Computed values

hybrid DFT (HSE06) run on wurtzite BN finished: calculated direct band gap = 9.985 eV [experimental value: BN (hexagonal (h-BN), P63/mmc): smallest direct gap 6.4 eV (film, 300 K, photocurrent spectroscopy)]
DFT (PBEsol) run on zinc-blende BeTe finished: mean phonon thermal conductivity κ_ph at a temperature of 300 K = 86.00 W m-1 K-1, isotropic average of the lattice thermal conductivity tensor at room temperature in the absence of isotopic disorder = 177.7 W m-1 K-1